DFT results

When Hg2CdO2(SeO4) (P-1) is measured, the volume is 15.30 Å³/atom (diffraction). At the r2SCAN+rVV10 level, Hg2CdO2(SeO4) (P-1) shows an average volume per atom of 15.2 Å3/atom.